r2SCAN predicts that NaS (Fm-3m) (at 6 GPa) has a V/N of 19.2 Å³ per atom. In the lab, NaS (R-3m) at ambient pressure shows a volume of 26.23 Å³/atom (diffraction).

PBEsol gives PbSi5Ge6 (No. 25) a V/N of 22.6 Å³ per atom.

PET-OMat-S (machine-learned potential) gives Si3C2Ge (No. 119) a V/N of 13.4 Å³ per atom.

SevenNet-l3i5 (machine-learned potential) predicts that MgCdS2 (No. 166) (-0.8% uniaxial deformation along [11-20]) has a V/N of 19.4 Å³ per atom.

PBEsol predicts that InAl2As3 (P3m1) (+1.6% uniaxial strain along [0001]) has a V/N of 24.8 Å³ per atom.

LDA gives Pb8S2Se3Te3 (No. 25) (+1% uniaxial deformation along [001]) a V/N of 28.9 Å³ per atom.

MACE-MPA-0 (machine-learned potential) predicts that InScMn2O6 (No. 164) has a V/N of 12.0 Å³ per atom.

r2SCAN predicts that Ba2GaTaO6 (No. 123) (biaxial ε∥ = -1.2%, (100) plane) has a V/N of 13.1 Å³ per atom.

r2SCAN predicts that Nb3VO8 (No. 65) (-3% uniaxial deformation along [010]) (remark: not the ground state) has a V/N of 11.3 Å³ per atom.

r2SCAN gives tetragonal BaTiO3 (P4mm) (+2.4% biaxial strain in the (110) plane) a V/N of 13.5 Å³ per atom. Experimentally, unstrained BaTiO3 (P4mm) has a volume of 12.86 Å³/atom (diffraction).

PBE+D3(BJ) predicts that zinc-blende ZnS has a V/N of 19.3 Å³ per atom. Measurements on it find a volume of 19.78 Å³/atom (diffraction).

LDA predicts that rubidium tribromoplumbate (RbPbBr3) (No. 221) (under 2 GPa) has a V/N of 35.5 Å³ per atom.

SevenNet-0+D3(BJ) (machine-learned potential) gives K2ClBr (No. 8) a V/N of 32.8 Å³ per atom.

LDA gives Al2GaAs3 (No. 119) (biaxial ε∥ = +3%, (110) plane) a V/N of 23.0 Å³ per atom.

PBEsol predicts that HfZr4V2N7 (No. 8) (biaxial ε∥ = +1%, (001) plane) has a V/N of 11.0 Å³ per atom.

PBEsol predicts that NbWAl10 (P312) has a V/N of 15.6 Å³ per atom.

r2SCAN predicts that half-Heusler ScPdSb has a V/N of 21.3 Å³ per atom.

PBE gives SnSiGe2O8 (No. 15) a V/N of 10.0 Å³ per atom.

PET-OMat-S (machine-learned potential) gives HgGaAl4Se8 (No. 216) a V/N of 23.5 Å³ per atom.

LDA predicts that Ge2Ga2S5 (No. 164) has a V/N of 18.2 Å³ per atom.

SevenNet-0 (machine-learned potential) predicts that SnSi4 (R3m) (+2.4% biaxial strain in the (0001) plane) has a V/N of 23.5 Å³ per atom.

PBE predicts that CaCd2ZnO4 (P3m1) has a V/N of 16.0 Å³ per atom.

PET-OMat-S (machine-learned potential) predicts that InGaSeTe (No. 46) (biaxial ε∥ = -3.6%, (001) plane) has a V/N of 28.9 Å³ per atom.

PBE gives K2ZrMoO6 (No. 123) a V/N of 13.6 Å³ per atom.